First-principles data

compound	symmetry	system	experiment	theory	remark	result
B6Ni3Y2 (0 1 0)	Cmmm, no. 65	4.3 Å film	-	r2SCAN meta-GGA	-	WF 2.94 eV
AsRhTi	Pnma, no. 62	-	a = 6.334, b = 3.816, c = 7.388 Å (diffraction, on the paper's own axes)	r2SCAN meta-GGA	-	lattice parameter along the a axis 6.362 angstrom; cell length b 3.812 angstrom; lattice parameter c 7.392 angstrom
Sr2MgIr3Sb4	P-4m2	neutral Sb-on-Ir antisite (4-fold site), 30-atom cell, from the pure elements	-	MACE-MPA-0 (machine-learned potential)	-	defect formation energy 0.38 eV
DyCuSi	P63/mmc	-	volume = 18.40 Å³/atom (diffraction)	DFT (PBEsol)	-	V/N 18.1 Å³/atom
La2Pd6Zn	P-3m1, no. 164	-	-	DFT (PBEsol)	-	V/N 18.3 Å³/atom
hexagonal palladium silicide	-	-	-	r2SCAN meta-GGA	-	C44 104.1 GPa
Al5As4GaSb2	P2, no. 3	-	-	SevenNet-l3i5+D3(BJ) (machine-learned potential)	-	bulk modulus K 65 GPa
AgMg4Rh	P4/mmm, no. 123	Cu_Ag center, 1 in 4	-	PET-OMat-S (machine-learned potential)	-	ΔE_sub 0.34 eV
Ge4Ta3Zr2	P21/c, no. 14	-	-	DFT (PBEsol)	-	Debye temperature from elastic constants 393.4 K
FeNiPd3Zr	R3m, no. 160	-	-	DFT (PBEsol)	-	mean density of states in a window of roughly ±0.4 eV centred on E_F 1.078 states/eV per atom; spin polarization ratio near the Fermi energy -57.49 %; largest local spin magnetic moment μ_spin 2.995 μB
MgSe4SiTl2 (1 0 0)	I-42m, no. 121	7.9 Å film	-	TASK	-	valence band maximum below the vacuum level 6.18 eV
CaS4Sr3 (1 1 0)	P4/mmm, no. 123	8.8 Å film	-	HSE06 hybrid DFT	-	conduction band minimum below the vacuum level 1.59 eV
anti-bixbyite magnesium nitride	-	Co_Mg center, 1 in 24	-	r2SCAN meta-GGA	-	ΔE_sub 2.33 eV
CoMgZr	Cmcm, no. 63	-	-	rVV10	doubtful: it includes the strain energy of another functional's geometry	enthalpy of formation -0.20 eV per atom
CuIr2Sc3 (1 1 0)	P4/mmm, no. 123	6.7 Å film	-	r2SCAN meta-GGA	-	γ_surf 1.69 J m⁻²
AlCaZn3 (1 0 0)	I4mm, no. 107	6.2 Å film	-	SOGGA	doubtful: it includes the strain energy of another functional's geometry	γ_surf 1.11 J m⁻²
Ba2SrNBi	P4/mmm	neutral Sr-on-Ba antisite, 30-atom cell, from the pure elements	-	PBEsol+D3(BJ)	doubtful: it includes the strain energy of another functional's geometry	defect formation energy -0.03 eV
AlH6Nd (11-20)	R-3m, no. 166	15.7 Å film	-	PBEsol+SOC	doubtful	conduction band minimum below the vacuum level 4.52 eV
As2BaNi2O8	R-3, no. 148	-	ordered moment = 2 μB (for Ni, 4.2 K, neutron diffraction)	HLE16	-	largest local spin magnetic moment μ_spin 1.511 μB
AgCa3Pd2	P4/mmm, no. 123	Au_Ag center, 1 in 4	-	r2SCAN+SOC	-	mean density of states in a window of roughly ±0.4 eV centred on E_F 0.373 states/eV per atom
Ca2Ga3SiZn4	P-4m2, no. 115	In_Zn center (site 3 of 3), 1 in 12	-	DFT (PBEsol)	-	mean density of states in a window of roughly ±0.4 eV centred on E_F 0.302 states/eV per atom
1T-silicon ditelluride	-	Re_Si center, 1 in 9	-	r2SCAN+rVV10	-	lattice parameter along the a axis 3.824 angstrom; lattice parameter c 6.611 angstrom; average distance from the impurity site to the 6 nearest atoms 2.661 angstrom; volumetric strain based on volume per atom -0.570 %
HfFeB4	Cmmm	-	-	r2SCAN meta-GGA	-	lattice parameter along the a axis 7.067 angstrom; cell length b 9.022 angstrom; lattice parameter c 3.220 angstrom
CsKAg2F6	I422	-	-	DFT (PBEsol)	-	mean density of states in a window of roughly ±0.4 eV centred on E_F 0.263 states/eV per atom; ΔE_mix vs. I4/mcm CsAgF3 and I4/mcm KAgF3 3.400 meV/atom
Ga2Ir4MgSc	P4/mmm, no. 123	Sn_Ga center (site 2 of 2), 25% Sn	-	DFT-LDA	-	mean density of states in a window of roughly ±0.4 eV centred on E_F 0.161 states/eV per atom
Sc2Ru4GaAl	P4/mmm	neutral Ru-on-Sc antisite (site 1 of 2), 32-atom cell	-	DFT (PBEsol)	-	mean density of states in a window of roughly ±0.4 eV centred on E_F 1.053 states/eV per atom
Al3AsP2	P21, no. 4	C_P center (site 2 of 2), 1 in 16	-	DFT (PBEsol)	-	theoretical max. energy gap near E_F 1.621 eV; theoretical HOMO-LUMO energy gap ΔE_HL 0.000 eV
yttrium fluoroselenide (YSeF)	P4/nmm, no. 129	V_F^{×} center, 24-atom cell, from the pure elements	-	SevenNet-l3i5 (machine-learned potential)	-	defect formation energy 5.64 eV
Bi5Sn2Sr4	P2/m, no. 10	-	-	r2SCAN+SOC	-	mean density of states in a window of roughly ±0.4 eV centred on E_F 0.442 states/eV per atom
Ag3AlSn4Sr2	P-4m2, no. 115	-	-	HISS	-	mean density of states in a window of roughly ±0.4 eV centred on E_F 0.210 states/eV per atom
YGa4	Imma	-	-	PET-OMat-S (machine-learned potential)	-	Hill-averaged shear modulus G_H 26.00 GPa; Hill-averaged Young's modulus 68.92 GPa; ν_VRH 0.325; isotropic aggregate V_P 3.987 km s⁻¹; transverse sound velocity v_t of the polycrystalline aggregate 2.028 km s⁻¹; Debye temperature from elastic constants 252.2 K
GaIn4Sc5	P4/mmm, no. 123	Sc_Ga^{×} center, 40-atom cell, from the pure elements	-	r2SCAN+SOC	doubtful: it includes the strain energy of another functional's geometry	defect formation energy 1.59 eV